Computed values

HSE06 gives trigonal LiSi7S (P-3m1) a calculated Eg (direct) of 2.05 eV.
r²SCAN with the coupling to phonons gives hexagonal Tl2Bi (P-62m) a r2SCAN Sommerfeld coefficient of 5.10 mJ/(mol K²).
r²SCAN+rVV10 predicts that trigonal RbSnVO4 (P3) has an average volume per atom of 19.9 Å3/atom.
r²SCAN+rVV10 predicts that RbAg3TeSe (C2/m) has a density ρ of 6.56 g cm⁻³, a formation energy with respect to competing phases of -14 meV atom⁻¹ and an atomisation energy per atom of 3.08 eV atom⁻¹.
PBEsol predicts that tetragonal NaMgSb (P4/nmm) has a mean linear thermal expansion coefficient at room temperature (full QHA, PBEsol) of 29.0 10⁻⁶/K, a magnitude ratio of negative to positive mode contributions to the CTE at room temperature (PBEsol) of 0.0 % and an adiabatic compression heating coefficient at room temperature calculated with PBEsol of 15.4 K/GPa.
r2SCAN gives InHS2 (Pmn21) a density ρ of 4.05 g cm⁻³, a formation energy with respect to competing phases of 18 meV atom⁻¹ and an atomisation energy per atom of 3.19 eV atom⁻¹.
r2SCAN gives monoclinic LaBeO(BO3) (P2_1/c) a magnetic moment of 0.00 μ_B/atom.
r2SCAN predicts that TiSnO4 (Cmmm) has a conduction-band density of states effective mass of 0.759 m_0, an effective electron mass mn* in the direction of lowest mass of 0.68 m_0, a maximum directional electron effective mass of 0.95 m_0, a splitting between the lowest and next conduction bands at the conduction band minimum of 1.15 eV, a density of states effective mass of holes mdh of 1.688 m_0 and a smallest principal effective mass of holes of 1.54 m_0.
anisotropic Eliashberg theory in r²SCAN predicts that rhombohedral Nb2CN (R-3m) has a Tc within anisotropic Migdal-Eliashberg theory at the r2SCAN level of 9.3 K.
a calculation of effective masses (r²SCAN on HSE06+D3's structure, without spin-orbit coupling) predicts that NaCdAs (Pnma) has a smallest principal effective mass of holes of 0.29 m_0, a hole effective mass in the heaviest direction of 0.98 m_0, a splitting between the top two valence bands at the VBM of 0.05 eV, a minimum energy separation to the next conduction band for states near the CBM of 0.38 eV, a minimum energy spacing between the highest and second-highest valence bands near the band edge of 0.00 eV and a r2SCAN mean effective mass m* of the heavier carrier type of 0.53 m_0.
LDA predicts that orthorhombic YCoGa2 (Cmcm) (compare: mixture) has a V0 (LDA) of 16.14 Å3/atom and a LDA formation energy of -0.614 eV atom⁻¹.
r2SCAN gives LiICl6 (R-3) a density ρ of 2.83 g cm⁻³, a formation energy with respect to competing phases of 58 meV atom⁻¹ and an atomisation energy per atom of 1.96 eV atom⁻¹.
r2SCAN predicts that cubic LiRuAl2 (Fm-3m) has a phonon-limited resistivity at room temperature along the most conductive direction (r2SCAN) of 12.36 μΩ·cm, a resistivity ratio of the least conductive to the most conductive direction at the r2SCAN level of 1, a phonon-limited resistivity at 77 K from the Ziman formula (r2SCAN) of 1.85 μΩ·cm, a r2SCAN relative temperature coefficient of the electron-phonon resistivity, d(ln ρ)/dT, at room temperature of 0.37 % per K, a Drude relaxation time at room temperature (r2SCAN) of 9.1 fs and a Drude plasma frequency calculated with r2SCAN of 6.59 eV.
r²SCAN+D4 gives Cu4O(SO4) (I-4) a formation energy from the elements of -0.80 eV atom⁻¹.
r2SCAN gives Lu2ScIr3 (P4/mmm) a magnetic moment of 0.00 μ_B/atom.
r²SCAN+rVV10 gives monoclinic Si3H2Se (C2/m) a density ρ of 2.29 g cm⁻³, a formation energy with respect to competing phases of 80 meV atom⁻¹ and an atomisation energy per atom of 3.69 eV atom⁻¹.
r²SCAN+rVV10 gives beta-KTe (P63/mmc) an average volume per atom of 40.6 Å3/atom. When it is measured, the volume is 42.70 Å³/atom (diffraction).
the Bethe-Salpeter equation (on r²SCAN's bands) gives vacancy-ordered double perovskite Rb2PtBr6 (Fm-3m) a BSE binding energy of the lowest singlet exciton of 0.792 eV and a ΔEST of 273.8 meV.
r²SCAN+rVV10, from the optical spectrum gives orthorhombic BaMg2RhH8 (Pmmm) a plasma frequency of the Drude term of 3.55 eV.
r²SCAN+D4 predicts that orthorhombic Ga3Sb2HTe (Cmc2_1) has a calculated Eg (direct) of 1.30 eV.
HSE06 predicts that AgBiAs2S6 (P312) has a calculated Eg (direct) of 2.42 eV, a density ρ of 3.87 g cm⁻³ and a formation energy with respect to competing phases of 81 meV atom⁻¹.
r2SCAN predicts that orthorhombic Be2ThSe4 (Cccm) has a calculated band-gap energy of 1.56 eV.
r2SCAN gives tetragonal Cs2ZnSnSe4 (I-42m) a modulus of rigidity (G) of 12.2 GPa and a modulus of elasticity of 30.9 GPa.
PBEsol gives orthorhombic NaLi2Br3 (Cmc2_1) a maximum e33 over all orientations of 0.58 C m⁻² and a maximum thickness-extensional electromechanical coupling coefficient k_t² of 30.9 %.